How well do first-principles methods describe LTO Nd2NiO4?

### Volume
| source | value | notes |
|---|---|---|
| measured | 12.98 Å³/atom | diffraction |
| measured | 13.00 Å³/atom | diffraction |
| measured | 13.04 Å³/atom | diffraction |
| r2SCAN+U | 13.11 Å³/atom | calculated |